Computed values

Q: What does Boltzmann equation in the hybrid HSE06 give for aeschynite-type CaTa2O6 (temperature: 300)?
A: The HSE06 lattice thermal conductivity κ_lat at 300 K, averaged over x, y and z is 5.13 W/(m K), the HSE06-BTE phonon thermal conductivity at 300 K, minimised over all directions is 3.32 W/(m K), the κL,max/κL,min at 300 K (HSE06, BTE) is 2.54, the HSE06 average phonon linewidth-to-frequency ratio at 300 K is 2.2 % and the relative coherence contribution to the lattice thermal conductivity at 300 K (BTE, HSE06) is 11.00 %.

Q: What does r2SCAN+rVV10 give for In5Ga3Te20 (I-4)?
A: The theoretical density is 5.94 g/cm³, the formation energy ΔEcp relative to the most competing phases is 5 meV atom⁻¹ and the cohesive energy per atom is 2.88 eV per atom.

Q: What does DFT-r2SCAN give for K3Li2AlGe2S8 (P1)?
A: The E_f is -1.15 eV per atom.

Task: estimate the r2SCAN+rVV10 result for the (11-23) surface plane of Tl3AsS3 (R3m).
Answer: surface energy σ 0.30 J/m^2

Task: estimate the DFT-r2SCAN result for the (210) surface plane of FeAl (P4/mmm).
Answer: surface energy σ 2.06 J/m^2

Q: What does AMSET (on r2SCAN's bands) give for orthorhombic LaInO3 (wavelength: 193, thickness: 2000, diameter: 50, bias: 3, gap: HSE06, bands: semilocal)?
A: The μe in the photodiode is 50.1 cm²/(V s) and the μh (photodiode) is 10.9 cm²/(V s).

Q: What does Meep, on r2SCAN+rVV10 with the gap of HSE06 give for Zn4Sb7AsO16 (Pm)?
A: The WGP extinction ratio at 193 nm is 33.0 dB and the TM transmittance of the wire-grid polarizer at 193 nm is 29 %.

In the lab, Bi2Ti2O7 (pyrochlore, Fd-3m) shows a band gap of 2.8 eV (approximate).
Task: estimate the r2SCAN+U result for Bi2Ti2O7 (P212121).
Answer: calculated Eg 2.93 eV

Task: estimate the DFT-r2SCAN result for Hf5Ge3C (P63/mcm).
Answer: mean atomic volume 17.0 Å³ per atom

Q: What does BSE on r2SCAN give for Cu(CO)(N2)(BF4) (Cm)?
A: The O K-edge XLD is 11.29 Mb and the BSE core-exciton binding energy of the first O K-edge peak is 6.4 eV.

Q: What does DFT-HSE06 give for CaNbO2F (Ama2)?
A: The calculated lowest direct bandgap is 2.53 eV.

Task: estimate the r2SCAN with independent particles and HSE06's gap, where absorption reaches 1 per μm result for CuAlGeSiAs4 (I-4) (gap: HSE06, wavelength: 193, thickness: 500) (remark: by direct transitions alone, 0.29 eV above the indirect gap).
Answer: photon energy at which the absorption coefficient reaches 1 μm⁻¹ 1.58 eV

Task: estimate the DFT-r2SCAN result for Cu4SiS5 (I-4).
Answer: transparency bandwidth above the lowest plasmon energy 0.00 eV, width of the hyperbolic energy window 0.00 eV, C* value in CIELAB colour space 18, color coordinate L* 38, a* (redness/greenness) -15 and colour coordinate b* -9

Q: What does DFT-r2SCAN give for the (112) surface plane of Fe2CoRh (Pmma)?
A: The surface energy σ is 2.31 J/m^2.

Q: What does r2SCAN+rVV10 give for Cu2HgSiTe4 (I-42m) (temperature: 300)?
A: The largest principal value of the r2SCAN BTE lattice thermal conductivity tensor at 300 K is 2.85 W/(m K), the κL (avg., isotopically pure, 300 K, r2SCAN-BTE) is 2.64 W/(m K), the r2SCAN BTE 4ph share of heat-carrying phonon scattering at T = 300 K is 22.4 %, the phonon mean-free-path at a normalised accumulated thermal conductivity of 0.5 at 300 K (Peierls–Boltzmann equation, r²SCAN) is 85.0 nm, the a-axis lattice thermal conductivity at 300 K (r2SCAN, phonon BTE) is 2.85 W/(m K) and the b-axis lattice thermal conductivity at 300 K from the Boltzmann transport equation with r2SCAN is 2.85 W/(m K).

Q: What does derived from displacements and Berry phases for the dielectric response (r2SCAN+U) give for MnV5O12 (Pm)?
A: The average frequency of the IR-active modes is 137 cm⁻¹.

In experiments on Sn2S3 (Pnma), the volume is 23.28 Å³/atom (diffraction).
Q: What does vdW-DF-cx give for Sn2S3 (P63/mmc)?
A: The mean atomic volume is 23.0 Å³ per atom.

Q: What does AMSET in r2SCAN with spin-orbit coupling give for Cs2Pd3PtSe6 (R-3m) (temperature: 300, carriers: electrons, doping: 19)?
A: The n-type carrier mobility at 300 K computed with AMSET is 29 cm²/(V s), the n-type Seebeck coefficient S (10¹⁹ cm⁻³, 300 K, AMSET) is -447 uV/K and the (S²σ)_max (n-type, T = 300 K, AMSET) is 66.1 μW/(cm K²).

Q: What does r2SCAN+rVV10 give for Ga2PSe (P63mc)?
A: The theoretical density is 4.64 g/cm³, the formation energy ΔEcp relative to the most competing phases is 27 meV atom⁻¹ and the cohesive energy per atom is 3.65 eV per atom.

Q: What does DFT-r2SCAN give for Tm3O4F (R-3m) (temperature: 300)?
A: The largest principal value of the r2SCAN BTE lattice thermal conductivity tensor at 300 K is 3.80 W/(m K), the κL (avg., isotopically pure, 300 K, r2SCAN-BTE) is 3.40 W/(m K), the r2SCAN BTE 4ph share of heat-carrying phonon scattering at T = 300 K is 15.0 %, the phonon mean-free-path at a normalised accumulated thermal conductivity of 0.5 at 300 K (Peierls–Boltzmann equation, r²SCAN) is 10.5 nm, the a-axis lattice thermal conductivity at 300 K (r2SCAN, phonon BTE) is 3.80 W/(m K) and the b-axis lattice thermal conductivity at 300 K from the Boltzmann transport equation with r2SCAN is 3.80 W/(m K).

Task: estimate the DFT-HSE06 result for TiV2O3 (P-3m1).
Answer: calculated Eg 1.02 eV

Q: What does r2SCAN+rVV10 give for Ca4SnTe5 (P4/nmm)?
A: The magnetic moment per atom is 0.00 μB per atom.

Task: estimate the DFT-r2SCAN result for the (021) surface of Li10Au3Zn4GaAl2As10 (C2).
Answer: surface energy σ 0.58 J/m^2

Task: estimate the a symmetry test for piezoelectricity result for CaTe (P63/mmc).
Answer: maximum energy harvesting figure of merit e31,f²/ε 0.0 GPa, hydrostatic piezoelectric charge coefficient 0.0 pC/N, highest piezoelectric charge constant in shear 0.0 pC/N and maximum thickness-shear electromechanical coupling coefficient k² 0.0 %

Task: estimate the DFT-r2SCAN result for NaTaTeO6 (Imma).
Answer: E_f -2.05 eV per atom

Q: What does DFT-r2SCAN give for Y4SbTe3 (P-3m1)?
A: The theoretical density is 6.02 g/cm³, the formation energy ΔEcp relative to the most competing phases is -3 meV atom⁻¹, the cohesive energy per atom is 4.77 eV per atom and the total DOS at the Fermi energy is 0.43 per eV per atom.

Task: estimate the r2SCAN+rVV10 result for Cs2CdGeSe4 (I-42m).
Answer: a-axis lattice thermal conductivity at 300 K (r2SCAN, phonon BTE) 0.76 W/(m K), b-axis lattice thermal conductivity at 300 K from the Boltzmann transport equation with r2SCAN 0.76 W/(m K), κL along c at 300 K (r2SCAN-BTE) 2.13 W/(m K), phonon mean-free-path at a normalised accumulated thermal conductivity of 0.5 at 300 K (Peierls–Boltzmann equation, r²SCAN) 9.3 nm, κL (avg., isotopically pure, 300 K, r2SCAN-BTE) 1.23 W/(m K) and r2SCAN BTE 4ph share of heat-carrying phonon scattering at T = 300 K 12.2 %

Q: What does DFT-r2SCAN give for Ac3Pd4 (R-3)?
A: The mean atomic volume is 25.8 Å³ per atom.

Task: estimate the DFT-r2SCAN result for Cs3VO4 (Pnma).
Answer: bulk modulus B 30 GPa

Task: estimate the DFT-r2SCAN result for Na7Cr4O8 (P-3m1).
Answer: theoretical density 3.42 g/cm³, formation energy ΔEcp relative to the most competing phases 62 meV atom⁻¹, cohesive energy per atom 4.19 eV per atom and total DOS at the Fermi energy 0.05 per eV per atom

Q: What does DFT-r2SCAN give for antiperovskite Ca3SnO (Pm-3m)?
A: The bulk modulus B is 60 GPa.

Q: What does DFT-r2SCAN give for the (110) surface plane of ScCo2In (Fm-3m)?
A: The surface energy σ is 1.66 J/m^2.